ScRuGa in Cmcm by WC => mean density of states in a window of roughly ±0.2 eV centred on EF 0.356 states/eV per atom
hcp gold in P6_3/mmc, uniaxially strained by +0.5% along [11-20] by DFT-HSE06 => mean density of states in a window of roughly ±0.2 eV centred on EF 0.260 states/eV per atom, ⟨vF⟩ 14.40 10⁵ m/s
La2Ni2Ga in Immm by HISS => mean density of states in a window of roughly ±0.2 eV centred on EF 0.480 states/eV per atom
Fe8Al in I4/mmm by mBEEF => mean density of states in a window of roughly ±0.2 eV centred on EF 0.669 states/eV per atom, spin polarisation near the Fermi level -45.33 %, highest spin magnetic moment among all atomic sites 2.624 μ_B
Zr3S4Te2 in P-3m1, +0.5% (0001) biaxial strain by DFT (LDA) => mean density of states in a window of roughly ±0.2 eV centred on EF 0.272 states/eV per atom, ΔE vs. the undeformed cell 0.347 meV/atom, mean in-plane stress σ∥ (positive = tensile) 0.513 GPa
Hf2PdAl3 in R-3m, at the lattice parameters of Hf2NiAl3 by SCAN => mean density of states in a window of roughly ±0.2 eV centred on EF 0.757 states/eV per atom
Ti3N2 in R3m, at the lattice parameters of Hf3N2 by r²SCAN+rVV10 => mean density of states in a window of roughly ±0.2 eV centred on EF 0.745 states/eV per atom
gallium monoxide in P6_3mc by SCAN => mean density of states in a window of roughly ±0.2 eV centred on EF 0.347 states/eV per atom, ⟨vF⟩ 5.447 10⁵ m/s, relative energy E_rel (reference: Immm structure) 626.1 meV/atom
VReP2 in P-3m1 by DFT-HSE06 => mean density of states in a window of roughly ±0.2 eV centred on EF 0.385 states/eV per atom, ⟨vF⟩ 5.584 10⁵ m/s
GeSbTe3 in P2_1/m, at a pressure of 1 GPa by MVS (remark: doubtful) => mean density of states in a window of roughly ±0.2 eV centred on EF 0.469 states/eV per atom
CaAl4 in I4/mmm by WC => mean density of states in a window of roughly ±0.2 eV centred on EF 0.308 states/eV per atom
alpha-titanium, +3.6% [0001]/[11-20] shear strain by DFT-r2SCAN => mean density of states in a window of roughly ±0.2 eV centred on EF 0.960 states/eV per atom, ⟨vF⟩ 3.018 10⁵ m/s, direction-averaged ωp 3.882 eV, ⟨ρλ⟩ (orientational average) 11.99 10⁻¹⁶ Ω m², ΔE vs. the undeformed cell 3.809 meV/atom, shearing stress (τ) 1.908 GPa; vs lab value: unstrained Ti (P63/mmc): plasma energy = 2.52 eV (Drude fit by eye to infrared optical constants)